compound; space group; case; functional; magnetic moment [μB per atom]; lab value
L10 NiFe; P4/mmm; at 1.5 GPa; GGA-PBEsol; 1.6; Fe0.5Ni0.5 (alloy, Fm-3m) at ambient pressure: saturation moment per atom 1.69 μB (experimental value quoted from Swartzendruber et al.)
BiMn2VO7; Cm, #8; -; PBE+U; 0.7; -